First-principles data

Crystal & Symmetry & Theory & Shear modulus G [GPa] & Elastic modulus [GPa] & experiment \\
\hline
rhombohedral calcium titanium fluoride (CaTiF4) & R-3m & r²SCAN+U & 49 & 128 & - \\
Cu3Au-type Pt3V & - & DFT-LDA & 130 & 339 & - \\
triclinic Cu3O4 & P-1 & r²SCAN+U & 43 & 115 & - \\
rhombohedral calcium iron oxide (Ca5Fe6O14) & R-3 & r2SCAN meta-GGA & 36 & 95 & - \\
rhombohedral BC3N & R3m & r2SCAN meta-GGA & 105 & 252 & - \\
columbite-type nickel metavanadate & Pbcn & r²SCAN+U & 75 & 196 & - \\
tetragonal Ba3B12O2 & I4/mmm & r2SCAN meta-GGA & 86 & 209 & - \\
FeAl3O6 & P-6m2 & r²SCAN+rVV10 & 93 & 246 & - \\
tetragonal Co-Ni-Pd compound Co8NiPd & P4/m & r2SCAN meta-GGA & 78 & 206 & - \\
orthorhombic Be2SiON2 & Cmc2_1 & r2SCAN meta-GGA & 177 & 423 & - \\
cubic Ti-Co-Be compound TiCo2Be & Fm-3m & r2SCAN meta-GGA & 126 & 315 & - \\
monoclinic barium zirconium fluoride (BaZr2F10) & C2/c & r2SCAN meta-GGA & 16 & 42 & - \\
tetragonal tantalum niobium beryllium boride (TaNb3Be4B4) & P4_2cm & r2SCAN meta-GGA & 226 & 515 & - \\
monoclinic yttrium tin selenide (Y2SnSe4) & C2/m & r²SCAN+rVV10 & 27 & 66 & - \\
rhombohedral bismuth telluride (Bi2Te3) & R-3m & DFT (PBEsol) & 21 & 53 & shear modulus 18 GPa (polycrystal, 300 K, resonant ultrasound), Young's modulus 32.4 GPa (single crystal, bulk, nanoindentation) \\
hexagonal titanium molybdenum carbide (TiMoC2) & P6_3/mmc & DFT (PBEsol) & 222 & 541 & - \\
hexagonal Fe3Mn3BAs2 & P-62m & r2SCAN meta-GGA & 95 & 235 & - \\
rhombohedral copper zinc vanadium oxide (CuZnVO4) & R3 & r²SCAN+U+rVV10 & 17 & 48 & - \\
hexagonal cobalt(II) oxide & - & r²SCAN+U & 35 & 97 & CoO (Fm-3m): shear modulus 72 GPa (polycrystal, 298 K), Young's modulus 170 GPa (before the drop near the Néel temperature) \\
orthorhombic Ca3AsN & Pnma & r2SCAN meta-GGA & 50 & 119 & - \\
Bi2UO6 & Pca21 & r2SCAN meta-GGA & 44 & 98 & - \\
garnet-type Y2Sr3Ge3O12 & - & r2SCAN meta-GGA & 56 & 145 & - \\
BaNiN & P42/mmc & DFT (PBEsol) & 43 & 113 & - \\
La3NiInS7 & P63 & r2SCAN meta-GGA & 25 & 65 & - \\